Relaxed structures from a DFT study of interstitial Mn in Ge (Fd-3m)

They can include metastable forms and reference structures, such as a clean host or a free molecule. Learned potentials proposed many of the starting structures, and made any amorphous part.

A periodic cell (Ge54Mn, charge -3, net moment 4 μB), relaxed in DD-RSH-CAM with forces of up to 0.23 eV/Å left:
55
Lattice="8.5147 -8.5147 0 8.5147 0 8.5147 0 -8.5147 8.5147" pbc="T T T"
Ge 7.808 -6.388 2.121
Ge 4.949 -3.606 2.069
Ge 2.149 -0.751 2.09
Ge 9.204 -10.673 3.517
Ge 6.376 -7.829 3.538
Ge 3.541 -5.035 3.52
Ge 7.79 -9.263 4.938
Ge 2.139 -3.578 4.921
Ge 5.014 -0.779 4.917
Ge 4.973 -6.403 4.976
Ge 10.585 -6.339 4.97
Ge 7.779 -3.554 4.95
Ge 9.235 -13.517 6.369
Ge 12.075 -10.676 6.371
Ge 6.356 -10.642 6.375
Ge 3.573 -7.841 6.424
Ge 9.178 -7.826 6.35
Ge 6.409 -5 6.424
Ge 11.233 -5.556 7.336
Ge 7.798 -12.077 7.748
Ge 10.656 -9.223 7.747
Ge 13.52 -6.484 7.756
Ge 2.167 -6.377 7.814
Ge 4.972 -3.568 7.809
Ge 7.867 -0.776 7.808
Ge 5.06 -9.179 7.867
Ge 7.886 -6.338 7.857
Ge 9.456 -4.791 9.048
Ge 9.244 -16.322 9.23
Ge 6.391 -13.535 9.174
Ge 3.568 -10.658 9.179
Ge 9.239 -10.661 9.178
Ge 12.076 -7.838 9.225
Ge 12.095 -13.494 9.294
Ge 14.907 -10.662 9.253
Ge 6.441 -7.752 9.261
Ge 7.86 -3.603 10.534
Ge 10.65 -12.035 10.65
Ge 13.467 -9.259 10.629
Ge 7.835 -9.241 10.615
Ge 10.598 -6.373 10.55
Ge 5.066 -6.347 10.709
Ge 6.397 -10.702 12
Ge 9.255 -7.789 12.022
Ge 12.071 -16.389 12.057
Ge 9.196 -13.453 12.063
Ge 12.056 -10.601 12.09
Ge 14.944 -13.276 12.164
Ge 10.627 -9.172 13.44
Ge 7.829 -6.387 13.383
Mn 13.167 -14.458 13.657
Ge 13.028 -11.915 13.866
Ge 9.237 -10.632 14.85
Ge 15.017 -16.418 14.886
Ge 11.251 -11.688 15.636

A periodic cell (Ge54Mn, charge -2, net moment 1 μB), relaxed in DD-RSH-CAM:
55
Lattice="8.5147 -8.5147 0 8.5147 0 8.5147 0 -8.5147 8.5147" pbc="T T T"
Ge 7.809 -6.371 2.11
Ge 4.976 -3.538 2.112
Ge 2.079 -0.754 2.079
Ge 6.396 -7.805 3.538
Ge 3.549 -4.968 3.54
Ge 9.214 -10.648 3.587
Ge 4.981 -6.384 4.948
Ge 7.817 -3.561 4.933
Ge 7.798 -9.219 4.982
Ge 10.651 -6.351 4.964
Ge 2.137 -3.554 4.971
Ge 5.004 -0.758 4.962
Ge 9.225 -13.485 6.404
Ge 6.37 -10.671 6.389
Ge 12.065 -10.654 6.405
Ge 3.559 -7.802 6.386
Ge 9.244 -7.798 6.393
Ge 6.399 -4.966 6.383
Ge 7.806 -12.062 7.798
Ge 4.976 -9.227 7.791
Ge 10.649 -9.226 7.804
Ge 2.154 -6.373 7.799
Ge 7.805 -6.403 7.79
Ge 13.485 -6.346 7.78
Ge 4.975 -3.554 7.792
Ge 7.86 -0.754 7.814
Ge 10.504 -3.436 7.878
Ge 9.228 -16.298 9.221
Ge 6.381 -13.478 9.224
Ge 12.077 -13.474 9.243
Ge 9.228 -10.662 9.235
Ge 3.551 -10.637 9.228
Ge 14.886 -10.635 9.226
Ge 6.401 -7.832 9.23
Ge 12.071 -7.791 9.208
Ge 9.195 -4.994 9.25
Ge 10.663 -12.061 10.642
Ge 7.819 -9.238 10.626
Ge 13.475 -9.209 10.624
Ge 4.954 -6.43 10.592
Ge 10.642 -6.397 10.638
Ge 7.825 -3.514 10.608
Ge 12.023 -16.441 12.025
Ge 14.974 -13.478 12.008
Ge 9.237 -13.486 12.064
Ge 6.401 -10.659 12.063
Ge 12.08 -10.645 12.07
Ge 9.223 -7.832 12.069
Mn 13.405 -14.827 13.464
Ge 13.433 -12.071 13.494
Ge 10.673 -9.217 13.458
Ge 7.857 -6.41 13.475
Ge 9.215 -10.627 14.855
Ge 14.933 -16.361 14.988
Ge 11.92 -13.356 15.064

A periodic cell (Ge54Mn, charge +3, net moment 4 μB), relaxed in DD-RSH-CAM with forces of up to 0.22 eV/Å left:
55
Lattice="8.5147 -8.5147 0 8.5147 0 8.5147 0 -8.5147 8.5147" pbc="T T T"
Ge 7.796 -6.382 2.141
Ge 4.971 -3.556 2.14
Ge 2.061 -0.777 2.073
Ge 6.382 -7.801 3.542
Ge 3.553 -4.97 3.542
Ge 9.223 -10.645 3.593
Ge 7.79 -9.212 4.969
Ge 4.967 -6.386 4.957
Ge 10.591 -6.385 4.969
Ge 2.142 -3.562 4.969
Ge 7.799 -3.553 4.966
Ge 4.968 -0.76 4.968
Ge 9.234 -13.466 6.398
Ge 12.045 -10.651 6.398
Ge 6.402 -10.636 6.398
Ge 3.553 -7.801 6.366
Ge 9.214 -7.823 6.398
Ge 6.382 -4.97 6.366
Ge 7.812 -12.057 7.809
Ge 4.966 -9.212 7.788
Ge 10.636 -9.231 7.81
Ge 2.143 -6.388 7.788
Ge 7.79 -6.385 7.787
Ge 4.967 -3.562 7.787
Ge 13.481 -6.387 7.868
Ge 10.578 -3.486 7.886
Ge 7.869 -0.776 7.886
Ge 9.23 -16.276 9.223
Ge 6.406 -13.461 9.228
Ge 12.048 -13.467 9.206
Ge 14.855 -10.651 9.223
Ge 3.591 -10.637 9.223
Ge 9.223 -10.644 9.222
Ge 6.4 -7.82 9.206
Ge 12.041 -7.827 9.229
Ge 9.218 -5.014 9.223
Ge 10.641 -12.06 10.634
Ge 7.808 -9.226 10.634
Ge 4.968 -6.385 10.589
Ge 7.871 -3.484 10.585
Ge 13.477 -9.217 10.656
Ge 10.653 -6.391 10.657
Ge 11.993 -16.388 11.966
Ge 9.218 -13.462 12.041
Ge 14.969 -13.414 11.972
Ge 6.405 -10.648 12.041
Ge 12.043 -10.639 12.042
Ge 9.23 -7.824 12.043
Ge 13.481 -12.014 13.481
Ge 10.65 -9.219 13.482
Ge 7.856 -6.387 13.482
Mn 13.472 -14.912 13.554
Ge 9.225 -10.644 14.871
Ge 14.996 -16.41 14.975
Ge 11.972 -13.387 14.973
